Within PBEsol, monoclinic Ti8CdCu3 (C2/m) (ε_[001] = -1.2%, uniaxial) is found to have a V/N of 15.5 A^3/atom.
rhombohedral CaAl2 (R-3m) was studied in PBEsol+D3 (remark: doubtful: it relaxed to a cell whose proportions differ from the given one's by over 8%), where its V/N equals 22.4 A^3/atom. Experiment gives CaAl2 (Fd-3m) a volume of 21.49 Å³/atom (diffraction).
tetragonal Zr2RuGe2 (P4/mbm) (ε_[110] = +1%, uniaxial) was studied in HSEsol, where its V/N equals 17.0 A^3/atom.
rhombohedral RuCo3Ni (R3m) was studied in PET-OMat-S (machine-learned potential), where its V/N equals 11.6 A^3/atom.